Computed values

Within DFT-PBEsol, MgSrBa2S4 [P2/m] is found to have an ε_s of 29.
Within DFT-r2SCAN, TiCs2F6 [P-3m1] (lattice fixed to that of Cs2HfF6) (remark: doubtful: two programs disagree under PBEsol) is found to have an ε_s of 9.
Within DFT-PBEsol, ZrCaSi2O7 [C2] is found to have an ε_s of 12.
β-Y2Si2O7 [C2/m] (-1% biaxial strain in the (001) plane) was studied in DFT-r2SCAN, where its ε_s equals 9.
Ge4S7O [P1] was studied in DFT-PBEsol, where its ε_s equals 10.
Sr3PBr3 [Pm-3m] was studied in DFT-PBEsol, where its ε_s equals 11.
GaAl2B2N5 [Cm] was studied in r2SCAN+D3(BJ)-ATM, where its ε_s equals 11.
Within DFT-r2SCAN, GaLuRb2Cl6 [R-3] is found to have an ε_s of 15.
Within DFT-PBEsol, PtNaPS4 [I4/mcm] (under an applied pressure of 1 GPa) is found to have an ε_s of 8.
Pb2AgLiI6 [R3] (under an applied pressure of 2 GPa) was studied in DFT-PBEsol, where its ε_s equals 16.
Within DFT-r2SCAN, double perovskite WCa3O6 (strained +0.75% in shear between [100] and [010]) is found to have an ε_s of 24. Measurements on unstrained WCa3O6 (P21/c) find a static permittivity of 15.3 (polycrystal, microwave dielectric measurement).
PbCd2S3 [Imm2] (+4.5% uniaxial strain along [001], other dimensions held) was studied in DFT-r2SCAN, where its ε_s equals 11.
Within r2SCAN+D3(BJ), Mg2SO [Cmmm] is found to have an ε_s of 6.
Al2Sr3As4 [C2/c] (biaxially strained by +1.5% in the (100) plane, cell otherwise fixed) was studied in DFT-r2SCAN, where its ε_s equals 16.
Ca4N2HBr [R-3m] was studied in DFT-r2SCAN, where its ε_s equals 14.
HgMg3S4 [P-43m] (ε_biax = +1% in the (110) plane) was studied in DFT-r2SCAN, where its ε_s equals 9.
Within DFT-PBEsol, CsPbBr3 [Cmcm] (+3.6% biaxial strain in the (010) plane) is found to have an ε_s of 28. Measurements on unstrained CsPbBr3 (Pnma) find a static permittivity of 20.5 (MHz dielectric measurement).
Ca6ZrSe8 [Fm-3m] (+1.2% biaxial strain in the (111) plane) was studied in DFT-PBEsol, where its ε_s equals 14.
Al3BP3As [Pmm2] was studied in r2SCAN+D3(BJ)-ATM (remark: doubtful), where its ε_s equals 10.
Within DFT-r2SCAN, AcCsTeSe [R3m] is found to have an ε_s of 11.
Ag2Y2Se3S [Cm] (under an applied pressure of 4 GPa) was studied in DFT-PBEsol, where its ε_s equals 15.
Mg3BeTeS3 [R3m] was studied in DFT-PBEsol, where its ε_s equals 8.
Na2CaPbBr6 [R3] was studied in DFT-PBEsol, where its ε_s equals 9.
Within DFT-r2SCAN, B3Sb2P [Cmc21] is found to have an ε_s of 11.